## AlAs4Ga4Sb (Imm2), uniaxially strained by -3.6% along [001]
GGA-PBEsol results
cell volume per atom: 24.1 Å³ per atom

## CSiTaW (C2/m), biaxial ε_∥ = +1.2%, (001) plane
MACE-MPA-0 (machine-learned potential) results
cell volume per atom: 13.1 Å³ per atom

## Nb2O8TaTi (Pm), biaxial ε_∥ = -0.8%, (010) plane
r²SCAN results
cell volume per atom: 11.4 Å³ per atom

## skutterudite IrSb3
PET-MAD-S 1.6 (machine-learned potential) results
cell volume per atom: 25.3 Å³ per atom
observed: volume 24.76 Å³/atom (diffraction)

## Ge2TaTi (Cmmm), at a pressure of 5 GPa
GGA-PBE results
cell volume per atom: 16.0 Å³ per atom

## CN2Ti2V (P-3m1), uniaxially strained by +1.6% along [0001]
PET-MAD-S 1.6 (machine-learned potential) results
cell volume per atom: 9.5 Å³ per atom

## AlCu (R-3m)
GGA-PBE results
cell volume per atom: 13.8 Å³ per atom
observed: AlCu (C2/m): volume 14.03 Å³/atom (diffraction)

## CsCl-type MnPd
PW91 results
cell volume per atom: 15.0 Å³ per atom
observed: volume 15.63 Å³/atom (diffraction)

## BaHf2O6Pb (P4/mmm), at a pressure of 5 GPa
GGA-PBEsol results
cell volume per atom: 13.8 Å³ per atom

## O8SiTiZr2 (I-4)
GGA-PBEsol results
cell volume per atom: 10.2 Å³ per atom

## BiSSbTe2 (R3m)
r²SCAN+rVV10 results
cell volume per atom: 30.7 Å³ per atom

## Pb2TiSnO6 (P4/mmm)
LDA results
cell volume per atom: 12.5 Å³ per atom

## BiO2 (P42/mnm), at a pressure of 2 GPa
MACE-MPA-0 (machine-learned potential) results
cell volume per atom: 15.6 Å³ per atom
observed: BiO2 (P21/m) at ambient pressure: volume 23.80 Å³/atom (298 K, diffraction)

## Ga2AlNP2 (Imm2), at 20 GPa
PBE+D3(BJ) results
cell volume per atom: 14.6 Å³ per atom

## As2Mg2Zn (I4/mmm)
GGA-PBEsol results
cell volume per atom: 22.9 Å³ per atom

## HfO2 (Pca21), -1.6% uniaxial strain along [010]
PET-MAD-S 1.6+D3(BJ) (machine-learned potential) results
cell volume per atom: 11.0 Å³ per atom
observed: unstrained HfO2 (P21/c): volume 11.53 Å³/atom (diffraction)

## Cu6Zn (R-3m), biaxial ε_∥ = -1.5%, (0001) plane
GGA-PBEsol results
cell volume per atom: 11.4 Å³ per atom

## Mg3PbS4 (R3m), at a pressure of 3 GPa
GGA-PBEsol results
cell volume per atom: 23.7 Å³ per atom

## MgGe2O4 (Imma)
LDA results
cell volume per atom: 11.2 Å³ per atom

## KMgN2Y (P-4m2), at a pressure of 1 GPa
GGA-PBEsol results
cell volume per atom: 20.7 Å³ per atom

## Pb2ZrTiO6 (R3m), -1.6% biaxial strain in the (0001) plane
GGA-PBEsol results
cell volume per atom: 13.1 Å³ per atom

## SrCu2Ge2 (I4/mmm)
GGA-PBEsol results
cell volume per atom: 18.0 Å³ per atom

## Hg6MgSSeTe6Zn (R3m), biaxial ε_∥ = +0.75%, (0001) plane
PET-OMat-S+D3(BJ) (machine-learned potential) results
cell volume per atom: 32.1 Å³ per atom

## AlCo (R-3m), biaxial ε_∥ = -1%, (0001) plane
MACE-MPA-0 (machine-learned potential) results
cell volume per atom: 12.0 Å³ per atom